Q: What does r2SCAN give for NbMo (space group Cmmm) (remark: without LO-TO splitting)?
A: The highest zone-center phonon is 247 cm-1.

Q: What does SevenNet-l3i5 (machine-learned potential) give for Ge₂O₆Sn (space group C2, #5) (remark: without LO-TO splitting)?
A: The highest zone-center phonon is 839 cm-1.

Q: What does PET-OMat-S+D3(BJ) (machine-learned potential) give for Cl₈HfV (space group P2, #3) (remark: without LO-TO splitting)?
A: The highest zone-center phonon is 421 cm-1.

As measured, La2O3 (P-3m1) has a highest zone-centre phonon of 408 cm⁻¹ (single crystal, Raman spectroscopy).
Q: What does PBEsol give for hexagonal lanthanum oxide (space group P3̄m1, #164) (remark: without LO-TO splitting)?
A: The highest zone-center phonon is 439 cm-1.